| compound | space group | case | theory | result | experiment |
|---|---|---|---|---|---|
| Ti7Mn8Sn5 | P4/m, no. 83 | - | r2SCAN | crystal density 6.61 g/cc; formation energy with respect to competing phases 28 meV/atom; crystal binding energy relative to isolated atoms 3.97 eV per atom; density of states at the Fermi level 0.78 per eV per atom | - |
| TiNb2Fe2Co2Zn | P-4m2 | - | r2SCAN | crystal density 8.11 g/cc; formation energy with respect to competing phases 122 meV/atom; crystal binding energy relative to isolated atoms 4.82 eV per atom; density of states at the Fermi level 0.50 per eV per atom | - |
| Cu2WS7 | P2_1, no. 4 | - | r2SCAN+D4 | crystal density 3.79 g/cc; formation energy with respect to competing phases 49 meV/atom | - |
| Hf2WO7 | P4/nmm, no. 129 | - | r2SCAN+rVV10 | crystal density 7.39 g/cc; formation energy with respect to competing phases 294 meV/atom; crystal binding energy relative to isolated atoms 7.13 eV per atom | - |
| ZrGaSi2 | Imma, no. 74 | - | r2SCAN | crystal density 5.14 g/cc; formation energy with respect to competing phases 59 meV/atom; crystal binding energy relative to isolated atoms 4.91 eV per atom; density of states at the Fermi level 0.24 per eV per atom | - |
| Pt4CuIn3 | Pbam, no. 55 | NM calculation | r2SCAN+rVV10 | crystal density 14.89 g/cc; crystal binding energy relative to isolated atoms 4.99 eV per atom; density of states at the Fermi level 0.369 per eV per atom | - |
| NiCr3O6 | P-1, no. 2 | - | r2SCAN+U | crystal density 5.33 g/cc; formation energy with respect to competing phases 29 meV/atom | - |
| Al2O3 | Cc | - | r2SCAN | crystal density 2.69 g/cc; formation energy with respect to competing phases 151 meV/atom; crystal binding energy relative to isolated atoms 6.30 eV per atom | Al2O3 (phase not stated): density 3.9 g/cm³ (fiber), cohesive energy 6.39 eV per atom |
| AgBi3 | Cmce, no. 64 | - | r2SCAN+rVV10 | crystal density 10.75 g/cc; formation energy with respect to competing phases 161 meV/atom; crystal binding energy relative to isolated atoms 2.54 eV per atom; density of states at the Fermi level 0.50 per eV per atom | - |
| Sc2O3 | Cm, no. 8 | - | r2SCAN | crystal density 3.58 g/cc; crystal binding energy relative to isolated atoms 7.05 eV per atom | Sc2O3 (Ia-3): cohesive energy 7.03 eV per atom (with the zero-point motion left in, extrapolated to 0 K, from enthalpies of formation and atomisation); Sc2O3 (body-centred cubic, Ia-3): density 3.864 g/cm³ |
| MgInZrN3 | Pm, no. 6 | - | r2SCAN | crystal density 5.88 g/cc; formation energy with respect to competing phases 93 meV/atom; crystal binding energy relative to isolated atoms 5.04 eV per atom | - |
| HfSiF8 | Cccm, no. 66 | - | r2SCAN+rVV10 | crystal density 4.70 g/cc; crystal binding energy relative to isolated atoms 5.56 eV per atom | - |
| Rb2Sr2Au3Bi | R-3m, no. 166 | - | r2SCAN+rVV10 | crystal density 7.67 g/cc; formation energy with respect to competing phases 120 meV/atom; crystal binding energy relative to isolated atoms 3.03 eV per atom; density of states at the Fermi level 0.04 per eV per atom | - |
| ZrV2O6 | Pbca | - | r2SCAN+U | crystal density 4.07 g/cc; formation energy with respect to competing phases 1 meV/atom | - |
| Zr12Nb3Ni15In10Bi5 | C2 | - | revTPSS | crystal density 8.73 g/cc; density of states at the Fermi level 0.57 per eV per atom | - |
| Ru3S5F2 | P2_1, no. 4 | - | r2SCAN+rVV10 | crystal density 5.70 g/cc; formation energy with respect to competing phases 41 meV/atom; crystal binding energy relative to isolated atoms 4.72 eV per atom | - |
| Bi2CuCoO6 | C2/c, no. 15 | - | r2SCAN+U+rVV10 | crystal density 8.57 g/cc; formation energy with respect to competing phases 105 meV/atom | - |
| LaYSiS5 | P2_1/c, no. 14 | - | r2SCAN+rVV10 | crystal density 3.56 g/cc; formation energy with respect to competing phases 33 meV/atom; crystal binding energy relative to isolated atoms 5.44 eV per atom | - |
| WFeSi2 | P2_1, no. 4 | - | r2SCAN | crystal density 9.81 g/cc; formation energy with respect to competing phases 70 meV/atom; crystal binding energy relative to isolated atoms 5.71 eV per atom; density of states at the Fermi level 0.34 per eV per atom | - |
| Cu5AlO4 | Pnna, no. 52 | - | r2SCAN | crystal density 5.86 g/cc; formation energy with respect to competing phases 142 meV/atom; crystal binding energy relative to isolated atoms 4.52 eV per atom; density of states at the Fermi level 0.11 per eV per atom | - |
| LiMg2CoMn2O8 | P43212 | - | r2SCAN+U | crystal density 4.26 g/cc; formation energy with respect to competing phases 31 meV/atom | - |
| Ba2Ru2ZnSb4 | Cmcm | - | r2SCAN | crystal density 7.34 g/cc; formation energy with respect to competing phases 127 meV/atom; crystal binding energy relative to isolated atoms 3.72 eV per atom; density of states at the Fermi level 0.49 per eV per atom | - |
| Ba2TiSiP4 | C2, no. 5 | - | r2SCAN | crystal density 3.67 g/cc; formation energy with respect to competing phases 86 meV/atom; crystal binding energy relative to isolated atoms 4.38 eV per atom | - |
| LaBiSnS5 | Pbam, no. 55 | - | r2SCAN+rVV10 | crystal density 5.57 g/cc; formation energy with respect to competing phases 32 meV/atom; crystal binding energy relative to isolated atoms 4.32 eV per atom | - |
| SrZrN2 | R-3m, no. 166 | - | r2SCAN | crystal density 5.89 g/cc; crystal binding energy relative to isolated atoms 5.83 eV per atom | - |
| La2PdAg2Bi4 | Amm2, no. 38 | - | r2SCAN+rVV10 | crystal density 10.04 g/cc; formation energy with respect to competing phases 39 meV/atom; crystal binding energy relative to isolated atoms 3.91 eV per atom; density of states at the Fermi level 0.42 per eV per atom | - |
| Sc2Ta2N | P4/nmm, no. 129 | - | r2SCAN | crystal density 9.41 g/cc; formation energy with respect to competing phases 110 meV/atom; crystal binding energy relative to isolated atoms 6.53 eV per atom; density of states at the Fermi level 0.97 per eV per atom | - |
| Bi2SiS5 | P2_1, no. 4 | - | r2SCAN+rVV10 | crystal density 4.87 g/cc; formation energy with respect to competing phases 78 meV/atom; crystal binding energy relative to isolated atoms 3.65 eV per atom | - |
| Tl3LuMg2Cd4Zn6Sc2S18 | P-3m1, no. 164 | NM calculation | r2SCAN | crystal density 4.87 g/cc; crystal binding energy relative to isolated atoms 3.65 eV per atom | - |
| Ag2Zn3O4 | R-3m, no. 166 | - | r2SCAN | crystal density 6.09 g/cc; formation energy with respect to competing phases 180 meV/atom; crystal binding energy relative to isolated atoms 3.35 eV per atom | - |
| FeF3 | P6_3/m, no. 176 | - | r2SCAN+U | crystal density 3.51 g/cc; formation energy with respect to competing phases 78 meV/atom | FeF3 (R-3c): density 3.52 g/cm³ (293 K) |
| Tl5Si2 | Imma | - | r2SCAN | crystal density 9.37 g/cc; formation energy with respect to competing phases 38 meV/atom; crystal binding energy relative to isolated atoms 2.78 eV per atom; density of states at the Fermi level 0.34 per eV per atom | - |